First-principles data

AM05 run on Ca2Rh (I4/mcm, #140) (remark: doubtful: it includes the strain energy of another functional's geometry) finished: formation energy from the elements = -0.24 eV/atom
TM run on SrCu2GeS4 (I-42m, #121) finished: mean atomic volume = 19.7 Å³/atom; vs experiment: SrCu2GeS4 (P32): volume = 20.81 Å³/atom (diffraction)
r²SCAN run on Ru7Co (Fm-3m, #225) (remark: doubtful) finished: G_Hill = 200.9 GPa, polycrystalline Young's modulus (Hill) = 499.8 GPa, C44 = 249.9 GPa, ν_VRH = 0.244, polycrystalline longitudinal sound velocity = 7.005 km s⁻¹, aggregate shear-wave velocity VS = 4.078 km s⁻¹
PET-MAD-S 1.6 (machine-learned potential) run on YVIr2Sb2 (Pmn21, #31) finished: formation energy from the elements = -0.69 eV/atom
PET-OMat-S (machine-learned potential) run on HgMoO4 (P2/c, #13) (remark: without LO-TO splitting) finished: highest phonon wavenumber at q = 0 (without LO–TO splitting) = 778 cm⁻¹
AM05 run on Ti2Co3Cu (R-3m) (remark: doubtful: it includes the strain energy of another functional's geometry) finished: formation energy from the elements = -0.18 eV/atom
r²SCAN run on Na3PTe4 (Pmn21, #31) finished: theoretical smallest direct gap = 1.165 eV
r²SCAN run on Mn5Co6Cd (Cmmm) finished: magnetic moment = 1.80 μB per atom
r²SCAN run on Mn3Cu2Zn3 (Immm, #71) finished: density = 7.459 g/cc, average nearest-neighbor distance = 2.590 Å, lattice parameter a = 3.736 Å, lattice parameter b = 3.898 Å, c-axis lattice parameter = 14.92 Å, ⟨dNN⟩ (Mn site, 14-fold coordination) = 2.833 Å
PBEsol run on SrMnWO6 (P312, #149) finished: formation energy from the elements = -2.37 eV/atom
LDA run on AsS (P63/mmc, #194), at 4.5 GPa (remark: doubtful) finished: mean Fermi velocity ⟨vF⟩ = 9.288 10⁵ m/s
PET-OMat-S (machine-learned potential) run on Pt4Ni3PdAu4Al4 (I4mm, #107) finished: G_Hill = 46.23 GPa, polycrystalline Young's modulus (Hill) = 126.7 GPa, C11 = 225.4 GPa, C12 = 115.5 GPa, C13 = 147.2 GPa, C33 = 192.3 GPa
r2SCAN+D3(BJ) run on K2UO4 (Cmmm, #65) (remark: without LO-TO splitting) finished: highest phonon wavenumber at q = 0 (without LO–TO splitting) = 694 cm⁻¹
SevenNet-0 (machine-learned potential) run on Pd2AgCu2In (P3m1) finished: C11 = 150.9 GPa, C12 = 110.4 GPa, C13 = 83.10 GPa, C33 = 180.4 GPa, C44 = -0.30 GPa
LAK run on Fe4CoSn2 (R-3m, #166), at 12 GPa finished: DOS within ~0.2 eV of EF = 0.402 states/eV per atom, spin polarisation near the Fermi level = -34.77 %, largest local magnetic moment (spin contribution) = 2.846 Bohr magnetons
PET-MAD-S 1.6 (machine-learned potential) run on Na2ZrF6 (P-31m, #162) finished: frequency of the lowest Γ-point optical mode (negative values denote imaginary frequencies) = 71.38 cm⁻¹
vdW-DF3-opt1 run on AuAlS2 (I-42d, #122) finished: frequency of the lowest Γ-point optical mode (negative values denote imaginary frequencies) = -37.73 cm⁻¹
SCAN+rVV10 run on RuVMo2N2 (Amm2, #38) finished: DOS within ~0.2 eV of EF = 0.839 states/eV per atom
r²SCAN run on ZnSe (R3m) finished: C13 = 36.98 GPa, C33 = 124.7 GPa, C44 = 25.15 GPa, ν_VRH = 0.302, polycrystalline longitudinal sound velocity = 4.457 km s⁻¹, aggregate shear-wave velocity VS = 2.374 km s⁻¹; vs experiment: ZnSe (F-43m): Poisson's ratio = 0.28 (polycrystal, CVD), longitudinal speed of sound = 4.58 km/s, transverse speed of sound = 2.46 km/s
PBEsol run on CaPd6Bi (Cmmm, #65), Cmmm order finished: DOS within ~0.4 eV of EF = 0.531 states/eV per atom, energy relative to the P4/mmm ordering = -8.058 meV/atom
r²SCAN run on Ni2SiO4 (Fd-3m), -1.5% uniaxial strain along [111] finished: mean atomic volume = 9.2 Å³/atom; vs experiment: unstrained Ni2SiO4 (Fd-3m): volume = 9.30 Å³/atom (296 K, diffraction)
r²SCAN run on Sc2MnTiO6 (R3, #146) finished: largest local magnetic moment (spin contribution) = 4.442 Bohr magnetons
PBEsol run on Ba2MnMoO6 (Fm-3m, #225) (remark: doubtful) finished: ν_VRH = 0.291
AM05 run on Ru2Pt7 (P-31m, #162) finished: DOS within ~0.2 eV of EF = 1.450 states/eV per atom